Simulation summary

In experiments on InP (zinc blende, F-43m), the highest zone-centre phonon is 302 cm⁻¹ (confocal micro-Raman). Within DFT-PBEsol, wurtzite InP (P63mc) (remark: without LO-TO splitting) is found to have an ω_max(Γ) of 326 cm⁻¹.
Experimentally, BaO (Fm-3m) at ambient pressure has a highest zone-centre phonon of 146 cm⁻¹ (infrared TO mode). Within DFT-PBEsol, rock-salt BaO (Fm-3m, cubic) (at a pressure of 6 GPa) (remark: doubtful; without LO-TO splitting) is found to have an ω_max(Γ) of 117 cm⁻¹.
half-Heusler LiMgAs (at a pressure of 10 GPa) was studied in DFT-PBEsol (remark: without LO-TO splitting), where its ω_max(Γ) equals 398 cm⁻¹.
Measurements on unstrained BP (zinc blende, F-43m) find a highest zone-centre phonon of 794 cm⁻¹ (300 K, Raman scattering). zinc-blende BP (-1.5% equibiaxial strain in (111)) was studied in DFT-PBEsol (remark: without LO-TO splitting), where its ω_max(Γ) equals 840 cm⁻¹.
Within EAM (force field), hcp Re (P63/mmc, hexagonal) (-1.2% equibiaxial strain in (0001)) (remark: without LO-TO splitting) is found to have an ω_max(Γ) of 249 cm⁻¹.
β′-AgCd (at a pressure of 6 GPa) was studied in DFT-PBE (remark: without LO-TO splitting), where its ω_max(Γ) equals 157 cm⁻¹.
Within DFT-PBEsol, InVNAs (R3m, rhombohedral) (remark: doubtful; without LO-TO splitting) is found to have an ω_max(Γ) of 533 cm⁻¹.
Within DFT-PBEsol, IrHg2 (P4/mmm) (remark: without LO-TO splitting) is found to have an ω_max(Γ) of 188 cm⁻¹.
B2 LuIr (Pm-3m, cubic) was studied in DFT-PBEsol (remark: without LO-TO splitting), where its ω_max(Γ) equals 133 cm⁻¹.
YNi2Si2 (I4/mmm, tetragonal) was studied in PET-OMAD-S (machine-learned potential) (remark: without LO-TO splitting), where its ω_max(Γ) equals 382 cm⁻¹.
As measured, ZnS (F-43m) has a highest zone-centre phonon of 277 cm⁻¹ (Raman scattering at room temperature). Within DFT-PBEsol, wurtzite ZnS (remark: without LO-TO splitting) is found to have an ω_max(Γ) of 337 cm⁻¹.
In experiments on KF (Fm-3m), the highest zone-centre phonon is 185.8 cm⁻¹. rock-salt KF was studied in DFT (LDA) (remark: without LO-TO splitting), where its ω_max(Γ) equals 214 cm⁻¹.
rock-salt ZrN was studied in DFT-PBEsol (remark: without LO-TO splitting), where its ω_max(Γ) equals 502 cm⁻¹.
W2Nb (I4/mmm, tetragonal) was studied in PET-MAD-S 1.6 (machine-learned potential) (remark: without LO-TO splitting), where its ω_max(Γ) equals 229 cm⁻¹.
ZrAg2Cd (Fm-3m) was studied in PET-OMAD-S (machine-learned potential) (remark: without LO-TO splitting), where its ω_max(Γ) equals 170 cm⁻¹.
Within DFT-PBEsol, NaNbS2 (P63/mmc, hexagonal) (remark: without LO-TO splitting) is found to have an ω_max(Γ) of 420 cm⁻¹.
Within DFT-PBEsol, half-Heusler NbFeSb (remark: without LO-TO splitting) is found to have an ω_max(Γ) of 271 cm⁻¹.
Within DFT-PBEsol, MgSnN2 (R-3m, rhombohedral) (remark: without LO-TO splitting) is found to have an ω_max(Γ) of 585 cm⁻¹.
Within MACE-MPA-0 (machine-learned potential), Li2CGe (P63/mmc, hexagonal) (remark: without LO-TO splitting) is found to have an ω_max(Γ) of 567 cm⁻¹.
In the lab, CuInO2 (3-layer polytype, R-3m) shows a highest zone-centre phonon of 678 cm⁻¹ (powder, Raman). 2H-CuInO2 (P63/mmc, hexagonal) was studied in DFT-PBEsol (remark: without LO-TO splitting), where its ω_max(Γ) equals 716 cm⁻¹.
In the lab, CsO (Immm) shows a highest zone-centre phonon of 742.5 cm⁻¹ (powder, Raman). CsO (Immm, orthorhombic) was studied in DFT-PBEsol (remark: without LO-TO splitting), where its ω_max(Γ) equals 837 cm⁻¹.
fluorite-type TiH2 (at a pressure of 4.5 GPa) was studied in DFT-PBEsol (remark: without LO-TO splitting), where its ω_max(Γ) equals 1350 cm⁻¹.
When unstrained BaS (Fm-3m) is measured, the highest zone-centre phonon is 150 cm⁻¹ (infrared reflection TO mode). rock-salt BaS (Fm-3m, cubic) (+2.4% biaxial strain in (001), no Poisson relaxation) was studied in PBE+D3(BJ) (remark: without LO-TO splitting), where its ω_max(Γ) equals 157 cm⁻¹.
In the lab, PbTe (Fm-3m) at ambient pressure shows a highest zone-centre phonon of 31.7 cm⁻¹ (a transverse optical mode, at 300 K). Within DFT-PBEsol, rock-salt PbTe (Fm-3m, cubic) (at a pressure of 1 GPa) (remark: without LO-TO splitting) is found to have an ω_max(Γ) of 52 cm⁻¹.
Within MACE-MPA-0 (machine-learned potential), Be (P63/mmc, hexagonal) (at a pressure of 2.5 GPa) (remark: without LO-TO splitting) is found to have an ω_max(Γ) of 706 cm⁻¹.
Within PET-OMAD-S (machine-learned potential), CuIr (P-6m2, hexagonal) (remark: without LO-TO splitting) is found to have an ω_max(Γ) of 246 cm⁻¹.
α-LiBi was studied in DFT-PBEsol (remark: without LO-TO splitting), where its ω_max(Γ) equals 269 cm⁻¹.
In experiments on PbSe (Fm-3m), the zone-centre TO phonon is 44 cm⁻¹ (300 K). rock-salt PbSe (Fm-3m, cubic) was studied in PET-OMat-S (machine-learned potential) (remark: without LO-TO splitting), where its ω_max(Γ) equals 26 cm⁻¹.
InBN2 (P-4m2, tetragonal) (-3% equibiaxial strain in (001)) was studied in DFT-PBEsol (remark: without LO-TO splitting), where its ω_max(Γ) equals 918 cm⁻¹.
TiNi2Al (Fm-3m, cubic) was studied in DFT (r2SCAN) (remark: without LO-TO splitting), where its ω_max(Γ) equals 331 cm⁻¹.
TiMoC (P3m1) was studied in PET-OMat-S (machine-learned potential) (remark: without LO-TO splitting), where its ω_max(Γ) equals 680 cm⁻¹.
B2 W0.5Mo0.5 (Pm-3m, cubic) was studied in DFT (r2SCAN) (remark: without LO-TO splitting), where its ω_max(Γ) equals 187 cm⁻¹.